* Cr3Si-type PtV3: optB86b-vdW density of electronic states g(E) within roughly 0.2 eV on either side of the Fermi level 1.397 states/eV per atom
* monoclinic CrCoNa2O4 in C2/c, no. 15: r²SCAN largest local magnetic moment (spin contribution) 2.840 μ_B
* Sc4Se3Te3 in C2, +3.6% shear strain between [010] and [001]: PET-OMAD-S (machine-learned potential) strain energy per atom 2.357 meV atom⁻¹, σ_shear 0.878 GPa
* NiAlF5 in C2/m, +1.6% biaxial strain in the (001) plane: PBEsol volume 11.6 A^3/atom
* NiAs-type TiTe in P63/mmc: PBEsol formation energy -0.69 eV per atom
* tetragonal Ni in I4/mmm, no. 139: r2SCAN+rVV10 (remark: doubtful: the cell is unstable against strain in DFT) C11 192.2 GPa, C12 276.8 GPa, C13 169.4 GPa, C33 375.9 GPa, C44 152.6 GPa
* trigonal Ge5Si3 in P3m1, no. 156, under biaxial strain of +1.5% in the (0001) plane: HSE06@PBE calculated E_gap 0.68 eV
* trigonal Cu3TaTi2 in P3m1, no. 156, at 15 gigapascals: PBEsol volume 13.2 A^3/atom
* tetragonal NbLi4O4 in I4/m, no. 87, biaxially strained by +3% in the (001) plane, cell otherwise fixed: PET-OMat-S (machine-learned potential) strain energy per atom 10.34 meV atom⁻¹, mean in-plane stress σ_∥ (positive = tensile) 4.748 GPa
* NiAg3 in Pm-3m, on the lattice of PtAg3: PBEsol (remark: doubtful) density of electronic states g(E) within roughly 0.2 eV on either side of the Fermi level 0.535 states/eV per atom, average Fermi velocity 4.630 10⁵ m/s
* orthorhombic ZrSiO4 in Cmmm, no. 65: WC calculated smallest valence-to-conduction band gap at the same k-point 1.384 eV
* SrMnV3O10 in P-1: PBE+U lattice parameter a 6.218 Å, cell parameter along the b axis 7.460 Å, unit-cell edge length c 9.070 Å
* rhombohedral InSc2YN4 in R3m, no. 160: PET-OMAD-S (machine-learned potential) Hill-averaged shear modulus G_H 112.4 GPa, Hill-averaged Young's modulus 280.1 GPa, C11 353.0 GPa, C12 108.2 GPa, C13 95.32 GPa, C33 351.0 GPa
* PbCdTe2 in R-3m, +1% biaxial strain in the (11-20) plane: PBEsol calculated E_gap 0.00 eV
* AuCu3-type Pd3Mg: PBEsol (remark: without LO-TO splitting) maximum zone-center phonon frequency (no LO-TO splitting) 268 cm-1
* beta-Li3AsO4, ε_[001] = +1.2%, uniaxial: PBEsol m_e* 0.60 m₀
* hexagonal SiO2 in P6322, no. 182, under biaxial strain of -1.2% in the (10-10) plane: PBE (remark: doubtful) strain energy per atom 2.436 meV atom⁻¹, mean in-plane stress σ_∥ (positive = tensile) -2.006 GPa
* trigonal Zn2SSe in P3m1, no. 156: PBEsol lattice parameter a 3.881 Å, unit-cell edge length c 6.379 Å, crystallographic density D_x 4.825 g/cm3, mean NN distance 2.352 Å
* ZrTiO4 in Cm, -1.6% uniaxial strain along [010]: LDA (remark: doubtful) m_e* 2.40 m₀
* CsCl-type SiRu: rSCAN calculated E_gap 0.00 eV; vs experiment: SiRu (P213): band gap = 0.26 eV (electrical transport)
* hexagonal AlCdCa in P-62m, no. 189: MACE-MPA-0 (machine-learned potential) (remark: without LO-TO splitting) maximum zone-center phonon frequency (no LO-TO splitting) 222 cm-1
* trigonal ReSnS2Se2 in P3m1, no. 156: PBE+D3(BJ) volume 20.9 A^3/atom
* TiO2-B, ε_[010] = -2%, uniaxial: PBE (remark: doubtful) hole eff. mass (directional harmonic avg.) 3.663 m₀; vs experiment: unstrained TiO2 (anatase, I41/amd): hole mass = 0.8 m_e
* orthorhombic WO2Cl2 in Pmc21, no. 26, ε_[100] = -2%, uniaxial: rev-vdW-DF2 distance from W to its farthest first-shell neighbor 1.797 Å, mean transverse strain ε_trans 0.063 %